First-principles data

langasite-type SNGS was studied in r2SCAN, where its ΔHf equals -2.9 eV per atom.
Within r2SCAN, molybdic oxide in Pna2₁ is found to have a ΔHf of -2.1 eV per atom. In the lab, MoO3 (Pnma) shows a formation enthalpy of -745.3 kJ/mol, or -1.931 eV/atom (298 K, Kubaschewski thermochemical tables).